Li4OS (space group P-43m) by DFT-PBEsol -> hole mass (harmonic mean over directions) 1.648 m_e
zinc-blende GaAs (space group #216), +3% (001) biaxial strain by GFN1-xTB (tight binding) -> energy relative to the unstrained cell 10.27 meV/atom, mean in-plane stress, positive in tension 2.198 GPa
Ru3PtIrSi5 (space group #99) by DFT (r2SCAN) -> density of states within about 0.2 eV of the Fermi level 0.338 states/eV per atom
ZrMn2 (space group #227) by DFT (r2SCAN) (remark: doubtful) -> volume 15 Å³ per atom
BaSrTi2O6 (space group P4/mmm) by MACE-MPA-0+D3(BJ) (machine-learned potential) -> formation energy -3.3 eV per atom
Pd4GeSi (space group P-6m2) by DFT-PBEsol -> formation energy -0.5 eV per atom
MgZn2O3 (space group #156) by HSE06@PBE -> calculated band gap 3.0 eV; vs expt.: MgZn2O3 (alloy, P63mc): band gap 3.99 eV (film, optical transmission)
TiSn2S4Se2, sheet by DFT (r2SCAN) -> calculated band gap 0.5 eV
Ir6AgNi (space group P-6m2) by DFT-PBEsol -> magnetic moment 0.3 μB per atom
BiSbS3 (space group R3m) by PBE+D3(BJ) -> shear modulus (Hill average) 24.74 GPa, Young's modulus (Hill average) 61.02 GPa, elastic constant C11 97.87 GPa, elastic constant C12 27.64 GPa, elastic constant C13 21.18 GPa
33R-SiC by GFN1-xTB (tight binding) -> hole mass (harmonic mean over directions) 0.927 m_e; vs expt.: SiC (4H, P63mc): hole mass 1 m_e (300 K)
ordered ZnSe0.5Te0.5 (space group #156) by DFT-PBEsol -> formation energy -0.5 eV per atom
alpha-Ag3VO4, -1.5% (001) biaxial strain by PET-OMAD-S+D3(BJ) (machine-learned potential) -> energy relative to the unstrained cell 1.303 meV/atom, mean in-plane stress, positive in tension -1.041 GPa
ordered Ge0.9Si0.1 (space group #160) by PBE+D3(BJ) -> hole mass (harmonic mean over directions) 0.056 m_e
NdNaOS (space group P4/nmm) by MACE-MPA-0 (machine-learned potential) -> formation energy -2.2 eV per atom
TaNbC2 (space group P-6m2) by PET-OMat-S (machine-learned potential) -> formation energy -0.4 eV per atom
CdHg2Te3 (space group #5), +0.75% strain applied along the [100] axis by DFT-PBEsol -> volume 30 Å³ per atom
GeSi2N4 (space group #9), +1% (010) biaxial strain by DFT-PBE -> longest distance from Ge to its first shell of neighbours 1.879 Å, strain normal to the (010) plane -0.600 %
Ba2HfZrO6 (space group #123), -2.4% (110) biaxial strain by PET-MAD-S 1.6 (machine-learned potential) -> volume 14 Å³ per atom
BeTeO4 (space group #82), [100]–[001] shear strain: +3.6% by DFT (r2SCAN) -> energy relative to the unstrained cell 1.172 meV/atom, shear stress 0.708 GPa
H3TeCCl3 (space group #14) by PET-MAD-S 1.6+D3(BJ) (machine-learned potential) -> volume 19 Å³ per atom; vs expt.: volume 18.84 Å³/atom (diffraction)
CdZn5S4Se2 (space group #156), +1.6% strain applied along the [1-100] axis by PBEsol+D3(BJ) -> calculated band gap 1.1 eV
Y2ScGaN4 (space group #160) by DFT (LDA) -> formation energy -1.6 eV per atom
Na4MoWO8 (space group #216), +2.4% strain applied along the [110] axis by DFT-PBEsol (remark: doubtful) -> hole mass (harmonic mean over directions) 4.514 m_e